r2SCAN+D3(BJ)-ATM run on LiHg2BSe4 [I-4], -3% biaxial strain in the (001) plane finished: calculated Eg (direct) = 1.260 eV
HSE06 run on monoclinic SnCdCu2S2Se2 [No. 5], biaxially strained by +1.5% in the (001) plane finished: calculated Eg (direct) = 0.886 eV, E(ε) − E(0) = 2.694 meV atom⁻¹, average in-plane stress (tensile positive) = 1.240 GPa
HSE06 run on rhombohedral sodium lutetium sulfide [No. 166] finished: calculated Eg (direct) = 4.338 eV
SCAN0 run on TiSiN2O [Cc] finished: calculated Eg (direct) = 4.751 eV
LDA run on Sn3GeS2Se6 [P3m1], -0.8% biaxial strain in the (0001) plane (remark: doubtful: the gap is so narrow that the bands may be crossed or inverted) finished: calculated Eg (direct) = 0.471 eV
HSE06+D3(BJ) run on Se [P3121] finished: calculated Eg (direct) = 1.231 eV [observed: smallest direct gap = 1.95 eV (at an unstated temperature)]
rev-vdW-DF2 run on Cu4Zr2Se3S3 [Cm], -4.5% biaxial strain in the (001) plane finished: calculated Eg (direct) = 0.252 eV
HSE06 run on CuAu-ordered copper indium sulfide, +3% biaxial strain parallel to (100), zero out-of-plane strain finished: calculated Eg (direct) = 1.010 eV, E(ε) − E(0) = 17.99 meV atom⁻¹, average in-plane stress (tensile positive) = 4.165 GPa [observed: unstrained CuInS2 (chalcopyrite, I-42d): band gap = 1.55 eV (single crystal, 4.2 K, photoluminescence)]